DFT results

Compound  Symmetry  Functional  V/N [Å3/atom]  lab value
Bi2Te3-type In2Te3  R-3m  LDA  29.3  In2Te3 (F-43m): volume 35.18 Å³/atom (diffraction)
rutile-type TaO2  -  LAK  12.0  TaO2 (I41/a): volume 11.31 Å³/atom (diffraction)